| Crystal | Symmetry | Case | Theory | Remark | Result | experiment |
|---|---|---|---|---|---|---|
| monoclinic Na₂SnS₃(101̄) surface | C2/m, monoclinic | - | r2SCAN+rVV10 | - | ionization potential 5.6 eV | - |
| L12-ordered CoNi₃ | - | - | DFT-r2SCAN | - | energy of formation 0.0 eV per atom | - |
| trigonal Bi₂TeSe₂ | P3̄m1, trigonal | - | DFT-r2SCAN | - | volume 33 Å³ per atom | Bi2TeSe2 (R-3m): volume 29.43 Å³/atom (diffraction) |
| monoclinic titanium monoxide(010) surface | - | - | DFT-PBEsol | - | work function 2.8 eV | TiO (phase not stated): work function 4.7 eV (photoemission spectroscopy) |
| SiSF8 | R3 | - | r2SCAN+rVV10 | - | volume 14 Å³ per atom | - |
| MgSi2B2 | P-3m1 | - | DFT (LDA) | - | shear modulus 96 GPa; Young's modulus 230 GPa | - |
| orthorhombic CrWO₄ | Cmmm, orthorhombic | temperature: 300 | Boltzmann equation in r2SCAN+U | without scattering by spins | mean lattice thermal conductivity in r2SCAN+U at 300 K 40.5 W/(m K); lattice thermal conductivity in its worst direction at 300 K by the Boltzmann equation in r2SCAN+U 28.19 W/(m K); ratio of the best direction's lattice thermal conductivity to the worst's at 300 K by the Boltzmann equation in r2SCAN+U 2.25 | - |
| rhombohedral BeWN₂ | R3m, rhombohedral | - | DFT-HSE06 | - | calculated least direct gap 2.04 eV; calculated band gap with spin-orbit coupling 1.77 eV | - |
| AgTaSi2O7 | P4bm | - | DFT-HSE06 | - | calculated least direct gap 4.86 eV; calculated band gap with spin-orbit coupling 4.81 eV | - |
| trigonal Ca₂Y₃Se₄I₂ | P3̄m1, trigonal | - | r2SCAN+rVV10 | - | contrast of the reflectance between polarisations at 555 nm 3 points | - |
| tetragonal CsCo₂As₂ | I4/mmm, tetragonal | - | DFT-r2SCAN | - | energy of formation -0.4 eV per atom | - |
| SnRe2O6 | P42/mnm | no spin | DFT-r2SCAN | - | energy of formation -1.5 eV per atom | - |
| triclinic Cs₃AgAl₄O₈ | P1̄, triclinic | temperature: 300 | Boltzmann equation in PET-MAD, on a structure that the potential relaxed and DFT didn't | - | share of the lattice thermal conductivity that is tunnelling between modes at 300 K by the Boltzmann equation in a learned potential 39.11 %; share of the heat-carrying phonons' scattering that is by four-phonon collisions at 300 K by the Boltzmann equation in a learned potential 11.1 %; free path beyond which half of the heat is carried at 300 K by the Boltzmann equation in a learned potential 1.8 nm; lattice thermal conductivity along a at 300 K by the Boltzmann equation in a learned potential 1.54 W/(m K); lattice thermal conductivity along b at 300 K by the Boltzmann equation in a learned potential 0.36 W/(m K); lattice thermal conductivity along c at 300 K by the Boltzmann equation in a learned potential 1.34 W/(m K) | - |
| Eu2Ta4WMoS12 | Amm2 | temperature: 300 | Boltzmann equation in r2SCAN | without scattering by spins | mean lattice thermal conductivity at 300 K by the Boltzmann equation in r2SCAN 8.47 W/(m K); lattice thermal conductivity in r2SCAN at 300 K in the worst direction 2.34 W/(m K); ratio of the lattice thermal conductivity in r2SCAN at 300 K in the best direction to that in the worst 5.1 | - |
| β-iron tetraphosphide | - | - | r2SCAN's bands fitted to HSE06's (with spin-orbit coupling) | - | band gap of the bands used, in HSE06 with spin-orbit coupling 1.72 eV | - |
| Tc2Se3S | P-1 | - | r2SCAN+rVV10 | - | net moment 0.0 μB per atom | - |
| CdGe4As2 | I41/amd | - | DFT-r2SCAN | - | shear modulus 34 GPa; Young's modulus 86 GPa | - |
| tetragonal Bi₂P₃N₇ | P4̄2₁m, tetragonal | temperature: 300 | DFT-r2SCAN | - | lattice thermal conductivity along c at 300 K by the Boltzmann equation in r2SCAN 2.47 W/(m K) | - |
| Sn11As4 | F-43m | - | r2SCAN+rVV10 | - | density 5.44 g/cm³; energy above competing phases 76 meV/atom; cohesive energy 3.34 eV/atom | - |
| rhombohedral GeCl₃ | R3̄c, rhombohedral | - | DFT-r2SCAN | - | spin polarisation of the current, negative for the minority spin 0.00 %; lowest plasma frequency of any direction 2.34 eV; highest plasma frequency of any direction 2.58 eV; resistivity times mean free path 33.3 10⁻¹⁶ Ω m²; resistivity times mean free path, along the best axis 28.2 10⁻¹⁶ Ω m²; resistivity times mean free path, along the worst axis 36.6 10⁻¹⁶ Ω m² | - |
| rhombohedral Sr₄Ga₈Ge₁₅ | R3, rhombohedral | - | r2SCAN+rVV10 | - | volume 23 Å³ per atom | - |
| cubic MgPd₂Sn | Fm3̄m, cubic | - | r2SCAN, from the Fermi surface | - | mean plasma frequency 7.56 eV | - |
| Zn3CoS4 | P-43m | temperature: 300 | DFT-HSE06 | without scattering by spins | lattice thermal conductivity in its best direction at 300 K by the Boltzmann equation in HSE06 36.59 W/(m K); mean lattice thermal conductivity with one isotope of each element at 300 K by the Boltzmann equation in HSE06 40.23 W/(m K); lattice thermal conductivity along a at 300 K by the Boltzmann equation in HSE06 36.59 W/(m K); lattice thermal conductivity along b at 300 K by the Boltzmann equation in HSE06 36.59 W/(m K); lattice thermal conductivity along c at 300 K by the Boltzmann equation in HSE06 36.59 W/(m K) | - |
| orthorhombic Na₂CdBr₄ | Cmmm, orthorhombic | - | r2SCAN+rVV10 | - | shear modulus 11 GPa; Young's modulus 28 GPa | - |